DFT results

vdW-DF-cx run on BiSeO (space group I4/mmm), As substituting for Se, 1 in 10 (remark: doubtful: the moment doesn't fit the electron count, so bands are partly filled on this k-mesh) finished: theoretical gap between the highest occupied and lowest unoccupied levels = 0.000 eV
r2SCAN run on orthorhombic TiVO4 (titanium vanadium oxide) (space group Imm2, #44), (010)-oriented surface, 7.5 Å thick finished: EA = 4.63 eV
r2SCAN0 run on tetragonal In3GaAs4 (indium gallium arsenide) (space group P-4m2, #115), neutral As_i, 32-atom host supercell (remark: doubtful) finished: total spin magnetic moment of the cell = 1 μ_B
HSE06 run on orthorhombic Y2PtSi3 (yttrium platinum silicide) (space group Fmmm, #69) finished: density of states N(E) averaged over approximately E_F ± 0.4 eV = 0.297 states/eV per atom
LDA run on orthorhombic In3GaAs2Sb2 (space group Pmm2, #25), Al_In (site 2 of 2), on 1 of 12 sublattice sites (remark: doubtful: it includes the strain energy of another functional's geometry) finished: substitution energy = -0.33 eV
HSE06 run on rhombohedral Sc2InGaN4 (scandium indium gallium nitride) (space group R3m, #160) finished: theoretical width of the largest electronic gap close to E_F = 2.129 eV, theoretical gap between the highest occupied and lowest unoccupied levels = 2.129 eV
HSE06 run on hexagonal cadmium(II) telluride finished: theoretical width of the largest electronic gap close to E_F = 1.620 eV, theoretical gap between the highest occupied and lowest unoccupied levels = 1.620 eV; vs experimental value: CdTe (P63mc): band gap 1.47 eV (film, UV-Vis absorption)
v2-sregTM run on hexagonal TaMoSi (tantalum molybdenum silicide) (space group P-62m, #189), (10-10)-oriented surface, 17.9 Å thick finished: density of states N(E) averaged over approximately E_F ± 0.2 eV = 0.472 states/eV per atom
PBEsol run on Sc8C3O (space group R-3m), Ti substituting for Sc (next to 3 C), 1 in 16 finished: density of states N(E) averaged over approximately E_F ± 0.4 eV = 0.710 states/eV per atom
r2SCAN run on tetragonal La5In2As (lanthanum indium arsenide) (space group I4/mcm, #140), Sb_As, on 1 of 4 sublattice sites finished: substitution energy = 0.00 eV
PET-OMat-S (machine-learned potential) run on tetragonal HfTaAg intermetallic (space group P4/nmm, #129) finished: compression modulus = 130 GPa
r2SCAN run on tetragonal LaNi2Si2 (lanthanum nickel silicide) (space group P4/nmm, #129), (100)-oriented surface, 8.1 Å thick finished: density of states N(E) averaged over approximately E_F ± 0.2 eV = 0.401 states/eV per atom
MS0 run on CaPtAl4 (space group Cmcm), (110) surface, 12.1 Å film (remark: doubtful: the cells may differ in a second way, such as a distortion that only some of them made, so their differences needn't come from the stated change) finished: E_vac − E_F = 3.57 eV
PET-OMat-S (machine-learned potential) run on trigonal Ga6NP5 (space group P3m1, #156), neutral V_Ga (site 2 of 6), 48-atom supercell, elemental reference states finished: formation energy = 3.91 eV
HISS run on Sc3Hf5P8 (space group R-3m), Cl substituting for P (next to 4 Hf and 2 Sc), 6.25% Cl finished: density of states N(E) averaged over approximately E_F ± 0.4 eV = 0.268 states/eV per atom
SevenNet-l3i5 (machine-learned potential) run on hexagonal UHg2 intermetallic (space group P6/mmm, #191), (10-10)-oriented surface, 17.6 Å thick finished: E_surf = 0.87 J/m2
BLYP run on rhombohedral LaYS2 (lanthanum yttrium sulfide) (space group R-3m, #166), (11-20)-oriented surface, 5.9 Å thick finished: E_vac − E_F = 1.76 eV
PBEsol run on rhombohedral Bi6MoO12 (bismuth molybdenum oxide) (space group R-3, #148) finished: static dielectric constant = 83.9
optB88-vdW run on trigonal HfZr4TiN6 (hafnium zirconium titanium nitride) (space group P3m1, #156), Mo_Zr (site 1 of 4), on 1 of 16 sublattice sites finished: density of states N(E) averaged over approximately E_F ± 0.4 eV = 0.356 states/eV per atom
OFR2 run on cubic BaSrScTiO6 (space group F-43m, #216) finished: V/N = 13.1 Å^3/atom
HSE06 run on monoclinic Hf2Ta3Nb3C8 (hafnium tantalum niobium carbide) (space group C2/m, #12), N_C (next to 1 Hf, 2 Nb and 3 Ta), with 12.5% nitrogen finished: density of states N(E) averaged over approximately E_F ± 0.4 eV = 0.236 states/eV per atom
r2SCAN+D4 run on tetragonal CsCl2 (cesium chloride) (space group I4/mmm, #139), neutral H_i, 30-atom host supercell finished: theoretical width of the largest electronic gap close to E_F = 2.630 eV, theoretical gap between the highest occupied and lowest unoccupied levels = 2.630 eV
LDA run on trigonal Pb2SnS2Se (space group P-3m1, #164), (10-10)-oriented surface, 10.9 Å thick finished: ionization potential (IP) = 4.97 eV
r2SCAN run on LaScP2 (lanthanum scandium phosphide), slab model of the (11-20) surface, about 12 Å thick, orientation given in the ordered crystal's axes, with yttrium in place of the outermost lanthanum finished: density of states N(E) averaged over approximately E_F ± 0.2 eV = 0.225 states/eV per atom